First-principles data

Formula  Symmetry  Case  Functional  Result  measured
YRhBC  P4/nmm  -  vdW-DF-cx  mean density of states in a window of roughly ±0.2 eV centred on EF 0.407 states/eV per atom  -
MgNb2Ni3  P4/mmm  +1.6% equibiaxial strain in (001)  r2SCAN meta-GGA  mean density of states in a window of roughly ±0.2 eV centred on EF 0.765 states/eV per atom; strain energy Es 5.157 meV per atom; average in-plane stress (σxx + σyy)/2 (tensile > 0) 3.353 GPa  -
RhAl (rhodium aluminide)  Cmme  -  HSE06 hybrid DFT  mean density of states in a window of roughly ±0.2 eV centred on EF 0.381 states/eV per atom  -
Ti2CAs  R-3m  -  HSE06 hybrid DFT  mean density of states in a window of roughly ±0.2 eV centred on EF 0.442 states/eV per atom; Fermi velocity averaged over the Fermi surface 4.753 10⁵ m/s  -
Bi3GaO  Pm-3m  -  TPSS  mean density of states in a window of roughly ±0.2 eV centred on EF 0.889 states/eV per atom  -
Cd3Pt4Hg  I4/mmm  keeping the Cd3Pt4Zn lattice  optB88-vdW  mean density of states in a window of roughly ±0.2 eV centred on EF 0.236 states/eV per atom  -
HfCuSn  P63mc  -  DFT-LDA  mean density of states in a window of roughly ±0.2 eV centred on EF 0.395 states/eV per atom  -
HfAlC2  P4/mmm  -  HISS  mean density of states in a window of roughly ±0.2 eV centred on EF 0.485 states/eV per atom; Fermi velocity averaged over the Fermi surface 5.044 10⁵ m/s; Voigt–Reuss–Hill shear modulus 102.1 GPa; Young's modulus (Voigt–Reuss–Hill average) 262.7 GPa; elastic stiffness c11 370.5 GPa; elastic stiffness c12 184.9 GPa  -
Sr2CaZn  P4mm  -  HISS  mean density of states in a window of roughly ±0.2 eV centred on EF 0.990 states/eV per atom; Fermi velocity averaged over the Fermi surface 2.786 10⁵ m/s  -
La4N3  Pm-3m  -  SCAN+rVV10  mean density of states in a window of roughly ±0.2 eV centred on EF 0.316 states/eV per atom  -
WNi4  I4/m  +2.4% uniaxial strain along [110]  r2SCAN+SOC  mean density of states in a window of roughly ±0.2 eV centred on EF 0.840 states/eV per atom  -
ZnSbS  Pmn21  -  r2SCAN meta-GGA  mean density of states in a window of roughly ±0.2 eV centred on EF 0.102 states/eV per atom; isotropically averaged Drude plasma energy 3.748 eV; direction-averaged ρλ 41.00 10⁻¹⁶ Ω m²  -
Ba2CuO4  I4/mmm  -  DFT-LDA  mean density of states in a window of roughly ±0.2 eV centred on EF 0.521 states/eV per atom  -
Ta3Cr  P4/mmm  -  BLYP  mean density of states in a window of roughly ±0.2 eV centred on EF 1.395 states/eV per atom; Fermi velocity averaged over the Fermi surface 4.358 10⁵ m/s  -
SrHfCu4Al2  P-6m2  keeping the CaHfCu4Al2 lattice  HSE06 hybrid DFT  mean density of states in a window of roughly ±0.2 eV centred on EF 0.368 states/eV per atom  -
Cr2Se3 (chromium sesquiselenide)  R-3c  -  DFT-LDA  mean density of states in a window of roughly ±0.2 eV centred on EF 0.151 states/eV per atom; spin polarization ratio near the Fermi energy 99.48 %; largest local magnetic moment (spin contribution) 3.334 μB  Cr2Se3 (R-3): ordered moment = 2.6 μB (for Cr, 6.5 K, quoted from the magnetic structure study of Adachi et al.)